DFT results

When 2H-silicon carbide (+1% biaxial strain in the (11-20) plane) is calculated with MACE-MPA-0 (machine-learned potential), the volume per atom is 10.8 Å³/atom. In the lab, unstrained SiC (P63mc) shows a volume of 10.34 Å³/atom (diffraction).
When HfZrO4 (P21) is calculated with HSE06@PBE, the calculated direct band gap is 5.696 eV.